Simulation summary

the second transition state in the aqueous cleavage of the Si-N bond of Si(OSiH3)(NH2)2-NHSiH3 (a cluster model of silicon oxynitride) by HF2⁻ (3 further explicit waters, etchant at 1 mol/L, associative path; at this point: H transfer) was studied in ωB97M-V/SMD//B3LYP-D4, where its Si-N Wiberg bond order (bond to the leaving group) equals 0.51, its intrinsic atomic orbital charge on the central Si equals 1.81 e and its intrinsic atomic orbital charge on the leaving N equals -1.04 e.

Within PBEsol on r²SCAN+rVV10 geometries, Sr in place of Al at the 180° domain wall on (11-20) in wurtzite AlN (the armchair inversion boundary, charge -1, one defect per 107 Å² of wall) (remark: not checked against measurements; a deeper place may be missing; uncorrected for its images' field, which can attract the wall) is found to have a binding energy to the wall (positive if they attract) of 0.050 eV.

Within r²SCAN, 3C-SiC (F-43m) with Ge on 3.12% of the Si sites (1.5×10²¹ cm⁻³) (periodic array of neutral dopants, at the undoped r2SCAN lattice, no spin-orbit coupling) (remark: not checked against measurements) is found to have a shift of the valence band edge on doping (aligned at the host's cores) of 0.010 eV, a spectral weight kept by the valence band edge of 99 %, a share of the valence band edge on Ge of 1.3 %, a shift of the conduction band edge on doping (aligned at the host's cores) of 0.021 eV, a spectral weight kept by the conduction band edge of 99 % and a share of the conduction band edge on Ge of 2.4 %.

the gas-phase EI fragmentation pathway SnH₂F + e⁻ → SnH₂ + F⁺ + 2e⁻ was studied in B2GP-PLYP-D3(BJ)//ωB97X-D3(BJ) (remark: not checked against measurements), where its thermochemical threshold energy at 0 K equals 21.20 eV.

Within RPBE on r²SCAN geometries, Mn diffusing by the vacancy mechanism in TaC (space group Fm-3m) (C-site substitutional–vacancy pair, vacancy also on the C site) (remark: not checked against measurements) is found to have a solute-vacancy binding energy (positive if they attract) of 0.10 eV.

Within r²SCAN, SrZn₁₁ (space group I4₁/amd) is found to have a lattice constant a of 10.594 Å and a lattice constant c of 6.797 Å. In experiments on SrZn11 (I41/amd), a = 10.749, c = 6.899 Å (298 K, diffraction).

YRhIn (space group P-62m) (after r2SCAN structural relaxation) was studied in GGA-PBEsol, where its ballistic conductance per area (across the (0001) plane) equals 0.503 ×10¹⁵ S/m², its ballistic conductance per area (across the (10-10) plane) equals 0.332 ×10¹⁵ S/m², its ballistic conductance per area (across the (11-20) plane) equals 0.334 ×10¹⁵ S/m² and its ballistic conductance per area (across the (10-11) plane) equals 0.500 ×10¹⁵ S/m².

Within r²SCAN, a free-standing 2.37 nm thick (100) film of Mo (space group Im-3m) (15 ML thick) (remark: not checked against measurements) is found to have an excess energy over the bulk crystal (0 K) of 0.290 eV/atom and an excess energy per nominal surface area (0 K) of 3.50 J/m².

substitutional W at the Mo site 2.3 Å below the Mo/Si-terminated (110) surface of tetragonal MoSi₂ was studied in rev-vdW-DF2 (remark: this method missed its lab check on pure metals), where its substitution energy (W taken from solid W, Mo returned to solid Mo) equals 0.46 eV and its segregation energy (from the like site 4.6 Å deep, negative if this site is favored) equals 0.02 eV.

Within PBEsol + dilute-defect thermodynamics, Al₃Ni (space group Pnma) (0.2 at.% Ni-rich) (remark: the same calculation in r2SCAN missed its lab check on diffusion in compounds; a lower path may exist) is found to have an effective activation energy at 300 °C of diffusion by the Ni vacancy, formation plus migration (along c) of 4.47 eV, an effective activation energy at 300 °C of diffusion by the Al antisite-vacancy pair, formation plus migration (along c) of 7.25 eV and an effective activation energy at 300 °C of diffusion by the Ni antisite-vacancy pair, formation plus migration (along c) of 2.28 eV.

Within LAK + Boltzmann transport with a constant relaxation time, Ni2Si (space group Pnma) (r2SCAN structure, axes b < a < c) (remark: the same calculation in r2SCAN missed its lab check on Hall coefficients for a constant mean free path; the mean Hall coefficient's sign depends on the scattering that is assumed) is found to have an ordinary weak-field Hall coefficient at 295 K (negative if electron-like) (field along a) of 0.599 ×10⁻¹⁰ m³/C, an ordinary weak-field Hall coefficient at 295 K (negative if electron-like) (field along b) of -2.41 ×10⁻¹⁰ m³/C, an ordinary weak-field Hall coefficient at 295 K (negative if electron-like) (field along c) of 3.01 ×10⁻¹⁰ m³/C and an ordinary weak-field Hall coefficient at 295 K (negative if electron-like) (averaged over directions) of 0.400 ×10⁻¹⁰ m³/C.

The reaction Ru(chd)(CO)3 → Ru(chd)(CO)2* + CO (Ru(chd)(CO)3 = tricarbonyl(1,3-cyclohexadiene)ruthenium) at a full inhibitor layer of acetic acid (bound by AcOH + OH* → C2H3O2* + H2O; 0.7 per nm²) on methylated a-SiO₂ (SiOCH model) with 2.8 Si-CH₃ and 1.4 OH per nm² (simulation cell cross-section 1.45 nm²) was studied in ωB97M-V//r²SCAN+rVV10 (remark: not checked against measurements; one patch of a glass that a learned potential made; the slab may have a lower form), where its reaction energy (from the separated reactants to the adsorbed products) equals 0.38 eV and its reaction energy (from the separated reactants to the separated products) equals 0.62 eV.